formula & space group & case & method & remark & result & experimental value \\
\hline
CuS2 & Pa-3 & (001) surface, 8.7 Å film & r²SCAN+D4 & - & mean density of states in a window of roughly ±0.2 eV centred on E$_F$ 0.594 states/eV per atom & - \\
HfWO$_5$ & Pm, no. 6 & neutral V$_{O}$ (site 3 of 5), 28-site supercell & PBE & - & mean density of states in a window of roughly ±0.4 eV centred on E$_F$ 0.175 states/eV per atom & - \\
C49 TiSi2 & Cmcm & (001) surface, 5.4 Å film & PBEsol & doubtful: it includes the strain energy of another functional's geometry & γ$_{surf}$ 2.03 J m-2 & - \\
ThFe$_4$Al$_8$ & C2/m, no. 12 & neutral V$_{Al}$ (10-fold site), 26-site supercell & r²SCAN & - & average nearest-neighbor outward relaxation at the defect site -0.028 Å; maximum change in position of a host atom 0.080 Å & - \\
IrCo$_2$Al(010) slab & Immm, no. 71 & 8.2 Å thick layer & PBEsol & - & γ$_{surf}$ 2.14 J m-2 & - \\
ThTe$_2$I$_2$ & C2/m, no. 12 & atomically thin sheet, 3 layers thick & HSE06 & - & computed band gap 1.69 eV & - \\
WO3 & Pm-3m & neutral W vacancy, 32-atom cell & r²SCAN & - & total spin magnetic moment of the cell 6 Bohr magnetons; largest atomic spin magnetic moment 0.777 Bohr magnetons & - \\
WMoSe2Te2 & P-6m2 & - & HSEsol & - & computed widest band gap in the vicinity of the Fermi level 1.200 eV; computed occupied-unoccupied gap 1.200 eV & - \\
HfTaN$_2$ & P$\bar{6}$m2, no. 187 & - & PBE & - & mean density of states in a window of roughly ±0.4 eV centred on E$_F$ 0.342 states/eV per atom & - \\
rhombohedral Sb2Se3 & R-3m & sheet, 1 layer & r²SCAN+D3(BJ) & - & ionization potential (IP) 5.57 eV & Sb2Se3 (orthorhombic, Pbnm setting, Pnma): ionisation energy = 5.13 eV ((100) face, XPS valence band edge and secondary electron cut-off) \\
Ta$_2$Nb$_2$CN$_2$ & F222, no. 22 & - & PBEsol & - & computed band gap 0.00 eV & - \\
HgSnNP(11$\bar{2}$0) slab & P3m1, no. 156 & 7.9 Å thick layer & PBE & - & CBM depth below vacuum 4.53 eV & - \\
Sn3Se4S2 & P-1 & sheet, 1 layer & SevenNet-0+D3(BJ) (machine-learned potential) & - & E$_{form}$ -0.38 eV atom⁻¹ & - \\
HfZr$_2$TiO$_8$ & I$\bar{4}$, no. 82 & In$_{Hf}$, 1-in-4 replacement & r²SCAN & - & computed widest band gap in the vicinity of the Fermi level 3.915 eV; computed occupied-unoccupied gap 0.000 eV & - \\
cadmium iodide & - & atomically thin sheet, +1% in-plane biaxial strain & PBEsol & - & computed widest band gap in the vicinity of the Fermi level 2.499 eV; computed occupied-unoccupied gap 2.499 eV & - \\
MnPS3 & C2/m & sheet, 1 layer & rev-vdW-DF2 & not the ground state & energy of cleavage 0.29 J m-2 & - \\
Hf$_4$Ni$_4$PbSi$_3$ & P$\bar{4}$3m, no. 215 & - & SevenNet-0 (machine-learned potential) & - & volume per atom 17.2 A^3/atom & - \\
BiVSe$_4$ & P2/m, no. 10 & atomically thin sheet, layer number N = 1 & PBE+D3(BJ) & doubtful: the cell's symmetry or starting geometry may have kept it from a lower structure & magnetic moment per atom 0.08 μ_B/atom & - \\
indium antimonide & P3m1, no. 156 & neutral V$_{In}$, 36-site supercell & PBE+D3(BJ) & doubtful: the moment doesn't fit the electron count, so bands are partly filled on this k-mesh & total spin magnetic moment of the cell 0.505 Bohr magnetons; largest atomic spin magnetic moment 0.068 Bohr magnetons & - \\
Hf6CN5 & C2/m & (100) surface, 13.5 Å film & PBEsol & - & γ$_{surf}$ 1.56 J m-2 & - \\
PdNiGe2 & Pmn21 & (100) surface, 7.1 Å film & PBE & - & mean nearest-neighbour distance 2.395 Å; extent of the slab's atomic coordinates along the surface normal 5.260 Å; shortest interatomic contact 2.317 Å & - \\
Ba$_2$PbHfO$_6$ & Fm$\bar{3}$m, no. 225 & - & PBEsol & - & lattice parameter a 8.413 Å; ρ$_{calc}$ 8.437 g/cm^3; mean nearest-neighbour distance 2.247 Å; mean nearest-neighbour (NN) distance of barium for a coordination number of 12 2.975 Å & - \\
TaWC$_2$ & Pmm2, no. 25 & neutral V$_{Ta}$, 32 atoms per supercell, pure elements as reference & LDA & doubtful: it includes the strain energy of another functional's geometry & E$_f$ 5.84 eV & - \\
Al4AsPS3 & P-6m2 & - & PET-OMAD-S (machine-learned potential) & - & E$_{form}$ -0.49 eV atom⁻¹ & - \\